DFT results

Within PBEsol+DMFT, Co5GaBC (space group No. 44) is found to have a largest persistent d-electron local moment in the paramagnet of 0.761 μB, a largest instantaneous d-shell moment m_inst of 1.585 μB and a quasiparticle mass enhancement of 1.772. Within GGA-PBEsol, a neutral vacant Sn site (VSn) in Zr6PdSn2 (space group No. 157) (pure-element reservoirs, 27-atom supercell) is found to have a formation energy of 3.9 eV. When Gd2Ti2O7 (Fd-3m) is measured, the ordered moment is 6.7 μB (for Gd, give or take 0.1, the largest, on the ordered three quarters of sites, at 0.03 K, by neutron diffraction, on a powder). Within r2SCAN meta-GGA, gadolinium titanate (space group No. 227) is found to have a maximum local spin moment of 6.744 μB. Within r²SCAN+SOC, a neutral vacant Si site (VSi) in LaCu2GeSi (space group No. 107) (simulation box of 25 atoms) is found to have an electronic density of states near the Fermi level (within about 0.4 eV) of 0.322 states/eV per atom. Within r2SCAN meta-GGA, ZrTaNb6 (space group No. 38) is found to have an electronic density of states near the Fermi level (within about 0.4 eV) of 1.377 states/eV per atom. Within HSEsol, the (010) surface of LiP (space group P21/c) (4.9 Å film) is found to have a computed minimum direct band gap of 0.483 eV. Experiment gives undoped CdTe (F-43m) a band gap of 1.49 eV (300 K). Hg at the Cd position (HgCd) in cinnabar-type cadmium telluride (site fraction 1/12) was studied in r²SCAN+D3(BJ), where its computed max. energy gap near EF equals 0.482 eV and its computed energy of the lowest unoccupied state relative to the highest occupied state equals 0.482 eV. Within r²SCAN+D4, MgZn3O4 (space group No. 139) is found to have an average volume per atom of 10 Å³ per atom. the (100) BaSr2RhO5 surface (space group No. 71) (t_film = 3.8 Å) was studied in HSEsol (remark: doubtful: this k-mesh is coarse for a metal), where its conduction band minimum below the vacuum level equals 2.1 eV. Si at the Al position (SiAl) (site 2 of 3) in InGaAl3N5 (space group No. 8) (site fraction 1/9) was studied in HSE06 hybrid DFT (remark: doubtful: it includes the strain energy of another functional's geometry), where its substitution energy equals 2.2 eV. The (100) surface of Ga3NPAs (space group Imm2) (5.5 Å film) was studied in r2SCAN meta-GGA, where its ionisation energy equals 4.9 eV. Ba2V5O9 (space group No. 123) was studied in r2SCAN meta-GGA, where its lattice parameter along the a axis equals 3.921 Å and its lattice parameter c equals 11.72 Å.